## L12 Pd3Sn (Pm-3m), -0.75% biaxial strain in the (111) plane
r²SCAN results
unit-cell edge length a: 3.990 Å
mass density: 11.45 g cm⁻³
avg. NN distance r$_{NN}$: 2.808 Å
shortest center-to-vertex distance in the Sn coordination polyhedron: 2.808 Å
longest Sn–X distance (X = first-shell neighbor): 2.835 Å
strain perpendicular to the (111) plane: 0.681 %
measured: unstrained Pd3Sn (ordered Cu3Au type, Pm-3m): a = 3.978 Å

## MgAlB4 (Immm)
r²SCAN results
unit-cell edge length a: 3.041 Å
unit cell dimension b: 5.251 Å
cell length c: 6.670 Å
mass density: 2.948 g cm⁻³
avg. NN distance r$_{NN}$: 1.971 Å

## Pb$_4$Se$_3$Te (Pmmm)
r²SCAN results
unit-cell edge length a: 4.430 Å
unit cell dimension b: 6.286 Å
cell length c: 8.865 Å
mass density: 8.027 g cm⁻³
avg. NN distance r$_{NN}$: 3.102 Å

## Ga$_4$SiO$_8$ (C2/m), +1.5% biaxial strain parallel to (001)
r²SCAN results
unit-cell edge length a: 12.48 Å
unit cell dimension b: 2.986 Å
cell length c: 9.279 Å
mass density: 5.212 g cm⁻³
avg. NN distance r$_{NN}$: 1.825 Å
shortest center-to-vertex distance in the Si coordination polyhedron: 1.716 Å

## chalcopyrite ZnSiN$_2$, +1% biaxial strain parallel to (110)
r²SCAN results
unit-cell edge length a: 4.450 Å
cell length c: 8.382 Å
mass density: 4.862 g cm⁻³
avg. NN distance r$_{NN}$: 1.823 Å
shortest center-to-vertex distance in the Si coordination polyhedron: 1.751 Å
longest Si–X distance (X = first-shell neighbor): 1.755 Å

## Si$_3$As$_4$ (Fd$\bar{3}$m)
r²SCAN results
unit-cell edge length a: 10.35 Å
mass density: 4.600 g cm⁻³
avg. NN distance r$_{NN}$: 2.436 Å
mean interatomic distance between silicon and its 4 nearest neighbouring atoms: 2.466 Å

## GaMn (P2$_1$3), 10 GPa
r²SCAN results
unit-cell edge length a: 4.739 Å
mass density: 7.780 g cm⁻³
avg. NN distance r$_{NN}$: 2.514 Å
shortest center-to-vertex distance in the Mn coordination polyhedron: 2.514 Å
longest Mn–X distance (X = first-shell neighbor): 2.922 Å
volumetric change: -8.171 %

## alpha-Ti
r²SCAN results
unit-cell edge length a: 2.938 Å
cell length c: 4.644 Å
mass density: 4.581 g cm⁻³
avg. NN distance r$_{NN}$: 2.875 Å
measured: a = 2.951, c = 4.679 Å, density 4.5 g/cm³ (wire)

## AlB$_3$As$_4$ (R3m), 16 GPa
r²SCAN results
unit-cell edge length a: 3.377 Å
cell length c: 34.29 Å
mass density: 5.281 g cm⁻³
avg. NN distance r$_{NN}$: 2.045 Å
shortest center-to-vertex distance in the B coordination polyhedron: 2.003 Å
longest B–X distance (X = first-shell neighbor): 2.055 Å

## AgTaF6 (P42/mcm)
r²SCAN results
unit-cell edge length a: 5.009 Å
cell length c: 9.375 Å
mass density: 5.688 g cm⁻³
avg. NN distance r$_{NN}$: 1.970 Å
measured: a = 4.995 Å (single crystal, single-crystal X-ray diffraction)

## Be$_2$Li$_3$NaS$_4$ (Cm)
HSE06 results
unit-cell edge length a: 11.71 Å
unit cell dimension b: 5.330 Å
cell length c: 5.764 Å
mass density: 2.014 g cm⁻³
avg. NN distance r$_{NN}$: 2.280 Å
conventional unit cell angle β: 119.4 °

## SnSi$_3$ (P3m1), -1% axial strain in the [0001] direction
r²SCAN results
unit-cell edge length a: 4.031 Å
cell length c: 6.621 Å
mass density: 3.617 g cm⁻³
avg. NN distance r$_{NN}$: 2.414 Å
shortest center-to-vertex distance in the Si coordination polyhedron: 2.349 Å
longest Si–X distance (X = first-shell neighbor): 2.589 Å

## Zn$_2$CdMg$_2$Te$_5$ (I$\bar{4}$m2)
r²SCAN results
unit-cell edge length a: 4.474 Å
cell length c: 31.91 Å
mass density: 4.836 g cm⁻³
avg. NN distance r$_{NN}$: 2.722 Å

## IrBaF$_6$ (R$\bar{3}$m), +0.75% biaxial strain parallel to (11$\bar{2}$0)
r²SCAN results
unit-cell edge length a: 7.518 Å
cell length c: 7.304 Å
mass density: 6.234 g cm⁻³
avg. NN distance r$_{NN}$: 2.046 Å
shortest center-to-vertex distance in the Ba coordination polyhedron: 2.776 Å
longest Ba–X distance (X = first-shell neighbor): 2.896 Å

## Mo$_2$ZrO$_8$ (P$\bar{3}$m1)
HSE06+D3 results
unit-cell edge length a: 5.864 Å
mass density: 3.777 g cm⁻³
avg. NN distance r$_{NN}$: 1.771 Å
mean interatomic distance between molybdenum and its 4 nearest neighbouring atoms: 1.754 Å
measured: Mo2ZrO8 (phase not stated): density 3.9 g/cm³

## Cs3Ag2Cl2Br3 (I4/mmm)
r²SCAN results
unit-cell edge length a: 5.162 Å
cell length c: 28.09 Å
mass density: 4.104 g cm⁻³
avg. NN distance r$_{NN}$: 3.056 Å
shortest center-to-vertex distance in the Br coordination polyhedron: 2.647 Å
longest Br–X distance (X = first-shell neighbor): 3.999 Å